Simulation summary

crystal & space group & method & remark & result & experimental value \\
\hline
lithium niobate-type MgTiO3 & - & r2SCAN+D3(BJ) & doubtful: it includes the strain energy of another functional's geometry & heat of formation -3.26 eV atom⁻¹ & MgTiO3 (R-3): formation enthalpy = -1570 kJ/mol (298 K, Kubaschewski's thermochemical tables) \\
ZrPd3 & Pm-3m & r2SCAN-L & - & volume per atom 16.3 A^3/atom & ZrPd3 (P63/mmc): volume = 15.74 Å³/atom (diffraction) \\